Computed values

* AlTi4N3 (P63/mmc): optB88-vdW bulk elastic modulus 200 GPa; vs experiment: bulk modulus = 216 GPa (powder, synchrotron X-ray diffraction in a diamond anvil cell to 55 GPa)
* brucite Mg(OH)2: vdW-DF-cx, Reuss's bound, as under hydrostatic pressure bulk elastic modulus 46 GPa; vs experiment: bulk modulus = 42 GPa (quasi-hydrostatic compression)
* forsterite (Mg2SiO4): vdW-DF2 bulk elastic modulus 116 GPa; vs experiment: bulk modulus = 128 GPa (olivine, ambient-pressure elasticity measurements)
* cubic BaTiO3 (Pm-3m): r2SCAN0 bulk elastic modulus 197 GPa; vs experiment: bulk modulus = 200 GPa (cubic perovskite)
* wurtzite BeO (P6_3mc): HSE06+D3 bulk elastic modulus 237 GPa; vs experiment: bulk modulus = 224.4 GPa (hexagonal, from single-crystal elastic constants)
* alpha-Hf: SCAN bulk elastic modulus 113 GPa; vs experiment: bulk modulus = 109 GPa (300 K)
* GaV4S8 (F-43m): r2SCAN+D3 bulk elastic modulus 87 GPa; vs experiment: bulk modulus = 116.3 GPa (single crystal, 295 K, single-crystal synchrotron X-ray diffraction in a diamond anvil cell)
* fcc Ir: optB88-vdW bulk elastic modulus 343 GPa; vs experiment: bulk modulus = 355 GPa
* spessartine (Mn3Al2Si3O12): r2SCAN0 bulk elastic modulus 189 GPa; vs experiment: bulk modulus = 170 GPa (spessartine, powder, 298 K, Birch fit with B' fixed at 5, high-pressure X-ray diffraction)
* ZrB12 (Fm-3m): optB88-vdW bulk elastic modulus 231 GPa; vs experiment: bulk modulus = 234 GPa (from elastic constants measured at low temperature)
* pyrite-type NiS2 (Pa-3): r2SCAN, Reuss's bound at 300 K bulk elastic modulus 89 GPa; vs experiment: bulk modulus = 109 GPa (vaesite, linear P-V fit to 4 GPa, static compression)
* orthorhombic KCN (Pmmn): PBE0, Reuss's bound, as under hydrostatic pressure bulk elastic modulus 15 GPa; vs experiment: KCN (cubic, Fm-3m): bulk modulus = 14.3 GPa (single crystal, 298 K, derived from single-crystal elastic constants)
* YAl2 (Fd-3m): GGA-PBEsol bulk elastic modulus 85 GPa; vs experiment: bulk modulus = 80 GPa
* fcc Au: revPBE bulk elastic modulus 126 GPa; vs experiment: bulk modulus = 165 GPa (typical value)
* BaB6 (Pm-3m): revPBE bulk elastic modulus 139 GPa
* half-Heusler HfNiSn: OFR2 bulk elastic modulus 139 GPa